Calculated properties

[HSE06 hybrid DFT] BiBr [C2/m]: calculated min. direct gap = 1.15 eV
[r2SCAN meta-GGA] half-Heusler AuLiSb: bulk modulus = 68 GPa, shear elastic modulus = 20 GPa, tensile modulus = 54 GPa
[r2SCAN meta-GGA] AlScMgO4 [P21/m]: density ρ = 3.52 g/cm3, atomization energy per atom = 6.35 eV atom⁻¹
[r²SCAN+rVV10] Au4BaK [P6/mmm]: intraband plasma frequency maximised over crystal directions = 4.79 eV, plasma frequency anisotropy (ω_p,max − ω_p,min) = 1.98 eV
[HSE06 hybrid DFT] ZnCsCl3 [R3m]: calculated min. direct gap = 4.89 eV
[r²SCAN, of the electrons alone, at long wavelengths] Pb2TeSe [R-3m]: birefringence δ = 0.045, refractive index = 4.512
[HSE06+D3] MgLu2Se4 [R-3m]: net spin moment = 0.00 μB/atom
[r²SCAN+rVV10] P4O7S [P21/m]: density ρ = 2.72 g/cm3, atomization energy per atom = 4.83 eV atom⁻¹
[r2SCAN meta-GGA] In2HgS4 [Fd-3m]: static relative permittivity = 18.0
[r²SCAN+rVV10] L10 GaTi: cell volume per atom = 15.3 A^3/atom
[r2SCAN meta-GGA] Ti3Y2O9 [Pna21]: density ρ = 4.60 g/cm3, decomposition energy (negative if stable) = 27 meV atom⁻¹, atomization energy per atom = 6.98 eV atom⁻¹
[DFT (PBEsol)] OsV3Ta2 [R-3m]: logarithmic average phonon frequency ω_log = 21.5 meV, clean-limit London penetration depth = 57 nm, intrinsic coherence length ξ_0 = 1357 nm, electron–phonon coupling constant times mean square phonon energy = 251 meV²
[r2SCAN meta-GGA] Al2Ca3Si4 [P-62m]: total solar absorptance of a smooth, flat surface = 49 %, quasi-static Q_LSPR (−ε_1/ε_2) at 633 nm = 0.00, spectral reflectance at 633 nm = 34 %, visible light transmission (VLT) at 10 nm film thickness = 57 %, variation of reflectance R with polarisation at 633 nm = 21 points, E_p,mid/E_p,max of the three principal plasma energies = 1
[r²SCAN+rVV10] Nb2CCl2 [R-3m]: density ρ = 5.32 g/cm3, decomposition energy (negative if stable) = -19 meV atom⁻¹, atomization energy per atom = 6.03 eV atom⁻¹, DOS at the Fermi level = 0.34 per eV per atom
[r²SCAN+rVV10] HfGeS [P4/nmm]: width of the energy window where the principal components of Re ε differ in sign = 0.56 eV, chroma √(a*² + b*²) = 1, perceptual lightness L* = 72, colour coordinate a* = 0.00, color coordinate b* = -1, smallest eigenvalue of the plasma frequency tensor = 1.11 eV
[HSE06 hybrid DFT] AuRb2CsO2 [Pnnm]: calculated min. direct gap = 2.82 eV
[r²SCAN+rVV10] SnZnCu2Se4 [Pmm2]: cell volume per atom = 22.8 A^3/atom; vs measured: SnZnCu2Se4 (I-42m): volume = 22.93 Å³/atom (diffraction)
[rev-vdW-DF2] SnTlF3 [R3c]: net spin moment = 0.00 μB/atom
[r2SCAN meta-GGA] MgCN2 [R-3m]: m*_DOS,e = 2.225 mₑ, m*_e along the lightest axis = 0.758 mₑ, effective electron mass m_n* in the direction of largest mass = 1.082 mₑ, min[E_CB2(k) − E_CB1(k)] for k near the CBM = 3.38 eV, m*_DOS,h = 3.29 mₑ, m_h* along the lightest direction = 1.428 mₑ
[DFT (PBEsol)] BiAl3Zn2Ba4K [P-6m2]: density ρ = 5.00 g/cm3, DOS at the Fermi level = 0.26 per eV per atom
[HSE06 hybrid DFT] TlCsCl2 [Pm]: calculated min. direct gap = 4.02 eV
[r2SCAN meta-GGA] AgP2 [P21/c]: formation energy from the elements = -0.05 eV atom⁻¹; vs measured: formation enthalpy = -11 kcal/mol (298 K)
[r2SCAN meta-GGA] Be8Sc3P8 [C2/m]: formation energy from the elements = -0.77 eV atom⁻¹
[r²SCAN, of the electrons alone, at long wavelengths] K2NiF4-type Rb2ZnF4 [I4/mmm]: birefringence δ = 0.007, refractive index = 1.490
[r²SCAN+rVV10] BaGa2I4 [I4/mmm]: formation energy from the elements = -0.98 eV atom⁻¹
[r2SCAN meta-GGA] InBi2NaO6 [R3]: formation energy from the elements = -1.39 eV atom⁻¹
[r²SCAN+D4] AlAuSe2 [Ibam]: density ρ = 6.51 g/cm3, decomposition energy (negative if stable) = -12 meV atom⁻¹
[r2SCAN meta-GGA] Rh2PrSi2 [I4/mmm]: density ρ = 7.79 g/cm3, decomposition energy (negative if stable) = -85 meV atom⁻¹, DOS at the Fermi level = 0.51 per eV per atom
[r2SCAN meta-GGA] Pb2InZnBa [I4mm]: density ρ = 8.07 g/cm3, decomposition energy (negative if stable) = 13 meV atom⁻¹, atomization energy per atom = 2.74 eV atom⁻¹, DOS at the Fermi level = 0.30 per eV per atom
[r²SCAN+rVV10] Au3Rb4Se3Br [P-6m2]: density ρ = 5.79 g/cm3, decomposition energy (negative if stable) = 104 meV atom⁻¹, atomization energy per atom = 3.14 eV atom⁻¹
[r2SCAN meta-GGA] AlBaNaH6 [F-43m]: maximum zone-center phonon frequency without the nonanalytic correction = 1546 cm⁻¹, frequency of the most intense IR-active mode = 802 cm⁻¹, relative contribution of the strongest band to the total infrared intensity = 62 %, integrated molar absorption coefficient of the strongest IR line = 9066 km/mol per formula unit, total integrated infrared absorption intensity per unit volume = 127.72 km/mol per Å³
[DFT (PBEsol)] ZnNaPO4 [I-4]: maximum longitudinal piezoelectric stress coefficient e = 0.70 C/m², max. longitudinal piezoelectric d coefficient = 21.5 pC/N, largest longitudinal piezoelectric voltage constant (g_33,max) = 258.5 mV m/N, maximum shear piezoelectric coefficient over all crystal orientations = 91.8 pC/N, hydrostatic piezoelectric charge coefficient = 0.0 pC/N, maximum longitudinal thickness-mode coupling k_t² = 10.2 %